trigonal intermetallic CuPdAu₇ in P312, trigonal by DFT (r2SCAN) => average volume per atom 16.7 Å³/atom
hexagonal Sc₂Co₃Si (scandium cobalt silicide) in P6₃/mmc, hexagonal by MACE-MPA-0 (machine-learned potential) => average volume per atom 13.5 Å³/atom; vs lab value: volume = 13.96 Å³/atom (diffraction)
trigonal intermetallic Fe₄Co in P3̄m1, trigonal by DFT (r2SCAN) => average volume per atom 9.9 Å³/atom
cubic TiRu₂Si (titanium ruthenium silicide) in Fm3̄m, cubic by MS-PBEl => average volume per atom 13.3 Å³/atom
orthorhombic intermetallic Y₆Rh₄Zn₅Au in Amm2, orthorhombic by DFT (PBEsol) => average volume per atom 19.8 Å³/atom
orthorhombic LaCoGe₂Si in Fmm2, orthorhombic by DFT (PBEsol) => average volume per atom 17.5 Å³/atom
Ni4SnSiO8 in F-43m by TM => average volume per atom 10.3 Å³/atom
tetragonal SnGeSi₆ in P4̄2m, tetragonal by DFT (PBEsol) => average volume per atom 21.9 Å³/atom
monoclinic intermetallic Y₂RhSn in P2₁/m, monoclinic by r2SCAN+D3(BJ) => average volume per atom 24.5 Å³/atom
VWCo2Ge2 in Pmn21 by DFT (PBEsol) => average volume per atom 12.7 Å³/atom
PtAu3 in P-6m2 by DFT (r2SCAN) => average volume per atom 16.9 Å³/atom
monoclinic W₂V₂S₅Te₃ in Pm, monoclinic by r2SCAN+D3(BJ) => average volume per atom 20.7 Å³/atom
rhombohedral ScInO₃ (scandium indium oxide) in R3̄, rhombohedral by MACE-MPA-0+D3(BJ) (machine-learned potential) => average volume per atom 13.2 Å³/atom
orthorhombic Li₆Be₃Si₂Ge in Imm2, orthorhombic by hybrid DFT (HSE06) => average volume per atom 11.8 Å³/atom
monoclinic Sc₂Zr₂Se₅S in Pm, monoclinic by DFT (r2SCAN) => average volume per atom 24.0 Å³/atom
ScFe2CP in Cmcm by DFT (r2SCAN) => average volume per atom 11.6 Å³/atom
hexagonal scandium monoselenide in P6₃/mmc, hexagonal by DFT (PBEsol) => average volume per atom 19.8 Å³/atom; vs lab value: ScSe (Fm-3m): volume = 20.09 Å³/atom (diffraction)
tetragonal intermetallic TiZr₃Pd₂ in P4mm, tetragonal by r2SCAN-L => average volume per atom 19.2 Å³/atom
triclinic Hg₆As₃PCl₄ in P1, triclinic by HSE06+D3 => average volume per atom 29.2 Å³/atom
monoclinic CaAgO₂ (calcium silver oxide) in C2/m, monoclinic by hybrid DFT (HSE06) => average volume per atom 13.6 Å³/atom
tetragonal Rb₂CuAuCl₆ (rubidium copper gold chloride) in I4/mmm, tetragonal by hybrid DFT (HSE06) => average volume per atom 28.9 Å³/atom
monoclinic Mg₂Zn₂CdSe₄Te in Cm, monoclinic by DFT (PBEsol) => average volume per atom 26.2 Å³/atom
rhombohedral perovskite lanthanum chromite by DFT (PBEsol) (remark: not the ground state) => average volume per atom 11.5 Å³/atom; vs lab value: volume = 11.79 Å³/atom (diffraction)
tetragonal indium vanadate in I4₁/a, tetragonal by DFT (PBEsol) => average volume per atom 10.9 Å³/atom; vs lab value: InVO4 (Cmcm): volume = 13.53 Å³/atom (diffraction)